Calculated properties

Q: What does optB86b-vdW give for TiCrNaS4 (space group Cm, #8) (at p = 2.5 GPa)?
A: The calculated band gap is 0.3 eV.

Q: What does r²SCAN give for CsRbBr2F2 (space group I4mm) (at 1 GPa)?
A: The calculated band gap is 2.7 eV.

Q: What does rVV10 give for BiSb3S4Te2 (space group Cm, #8)?
A: The calculated band gap is 0.6 eV.

Q: What does HSE give for FeK2GeTe4 (space group I-42m, #121) (remark: doubtful: the cell isn't fully relaxed)?
A: The calculated band gap is 0.9 eV.

Task: estimate the r²SCAN result for SnGe5S2Te4 (space group Cm) (+2% uniaxial strain along [100]).
Answer: calculated band gap 0.4 eV

Q: What does HSE give for AlScSi (space group I4/mmm, #139)?
A: The calculated band gap is 0.0 eV.

Q: What does HSE give for H4PF (space group P-43m)?
A: The calculated band gap is 6.8 eV.

Task: estimate the B3LYP+SOC result for Zn3HgS4 (space group P-43m, #215).
Answer: calculated band gap 2.4 eV

Task: estimate the evGW0@r2SCAN result for CdMgS2 (space group R3m, #160) (-0.5% uniaxial deformation along [0001]).
Answer: calculated band gap 3.5 eV

Task: estimate the HISS result for Sr2Mg3O5 (space group Immm) (+1.6% uniaxial strain along [001], other dimensions held).
Answer: calculated band gap 4.2 eV

Task: estimate the GGA-PBEsol result for In2Ag4La (space group I4/mmm, #139).
Answer: calculated band gap 0.0 eV

Task: estimate the GGA-PBEsol result for Mo5Nb2Ta (space group I4/mmm, #139).
Answer: calculated band gap 0.0 eV

Task: estimate the GGA-PBEsol result for KRbCs2Cl4 (space group P2/m, #10).
Answer: calculated band gap 4.9 eV

Q: What does WC give for NiBaF6 (space group R-3m, #166) (+1% uniaxial deformation along [1-100])?
A: The calculated band gap is 1.4 eV.

Q: What does mBEEF give for NaLaSeS (space group C2/m)?
A: The calculated band gap is 2.9 eV.

Q: What does HSE give for ZrCuP2 (space group P4/nmm, #129)?
A: The calculated band gap is 0.0 eV.

Q: What does HSE give for Na2RbAs (space group Fm-3m, #225)?
A: The calculated band gap is 1.1 eV.

Task: estimate the DD-r2SCANH result for AlGaAs2 (space group Pmm2, #25) (constrained to the GaAlP2 lattice).
Answer: calculated band gap 2.0 eV

Task: estimate the optB86b-vdW result for Ge6Se2Te3S (space group C2) (remark: doubtful: the gap is so narrow that the bands may be crossed or inverted).
Answer: calculated band gap 0.1 eV

Q: What does WC give for ZnMg7O8 (space group Cmmm, #65)?
A: The calculated band gap is 3.6 eV.

Q: What does HSE12 give for AlAu2Ca (space group R-3m, #166)?
A: The calculated band gap is 0.0 eV.

Task: estimate the PBEsol+DMFT result for VAu3Se4 (space group P-43m, #215).
Answer: calculated band gap 0.3 eV

Q: What does HSE give for GaAgMgCa (space group F-43m, #216)?
A: The calculated band gap is 0.0 eV.

Experiment gives In2Ba2O5 (Ima2) an optical gap of 2.94 eV (at an unstated temperature, by diffuse reflectance spectroscopy, on a polycrystal).
Task: estimate the B3LYP result for orthorhombic In2Ba2O5 (+2.4% [100] uniaxial strain, lateral dimensions fixed).
Answer: calculated band gap 2.4 eV